DFT results

MACE-MPA-0 (machine-learned potential) run on SnSiO4 (Cmmm) (remark: without LO-TO splitting) finished: top optical phonon = 816 cm⁻¹
PBE+D3(BJ) run on TiPtS4 (P2/m), at 1.5 GPa (remark: without LO-TO splitting) finished: top optical phonon = 345 cm⁻¹
SevenNet-0 (machine-learned potential) run on cubic ZrO2 (Fm-3m), at 6 GPa (remark: without LO-TO splitting) finished: top optical phonon = 568 cm⁻¹ [experimental value: ZrO2 (monoclinic, P21/c) at ambient pressure: highest zone-centre phonon = 753 cm⁻¹ (powder, Raman spectroscopy)]
PET-OMAD-S (machine-learned potential) run on ordered AlAs0.2Sb0.8 (R3m, no. 160) (remark: without LO-TO splitting) finished: top optical phonon = 346 cm⁻¹
MACE-MPA-0 (machine-learned potential) run on CoNiB (Fmmm) (remark: without LO-TO splitting) finished: top optical phonon = 511 cm⁻¹
PBE run on Ag3Pd (I4/mmm, no. 139), -1.5% uniaxial strain along [001] (remark: without LO-TO splitting) finished: top optical phonon = 176 cm⁻¹
PET-MAD-S 1.6 (machine-learned potential) run on In2GaS3 (Immm) (remark: without LO-TO splitting) finished: top optical phonon = 214 cm⁻¹
PET-OMat-S (machine-learned potential) run on HfTiS4 (P-4m2) (remark: without LO-TO splitting) finished: top optical phonon = 383 cm⁻¹
GFN1-xTB (tight binding) run on Sn4GeSi7 (Pm) (remark: without LO-TO splitting) finished: top optical phonon = 495 cm⁻¹
MACE-MPA-0 (machine-learned potential) run on AsTaS4 (Cmmm) (remark: without LO-TO splitting) finished: top optical phonon = 361 cm⁻¹
PET-OMat-S (machine-learned potential) run on WMoN2 (P-3m1) (remark: without LO-TO splitting) finished: top optical phonon = 569 cm⁻¹
LDA run on GaInPAs (Pmm2, no. 25), -1.5% biaxial strain in the (001) plane (remark: without LO-TO splitting) finished: top optical phonon = 338 cm⁻¹
PET-OMAD-S (machine-learned potential) run on ZrCd2 (I4/mmm), +1.5% biaxial strain in the (001) plane (remark: without LO-TO splitting) finished: top optical phonon = 160 cm⁻¹
PET-OMat-S (machine-learned potential) run on cubic SrTiO3 (Pm-3m), -1.5% uniaxial strain along [001], other dimensions held (remark: without LO-TO splitting) finished: top optical phonon = 538 cm⁻¹ [experimental value: unstrained SrTiO3 (cubic perovskite, Pm-3m): highest zone-centre phonon = 544 cm⁻¹ (single crystal, 300 K, infrared ellipsometry)]
PET-MAD-S 1.6 (machine-learned potential) run on ScNbH2 (Pmmm) (remark: without LO-TO splitting) finished: top optical phonon = 1485 cm⁻¹
rev-vdW-DF2 run on AlTa (Cmmm, no. 65) (remark: without LO-TO splitting) finished: top optical phonon = 302 cm⁻¹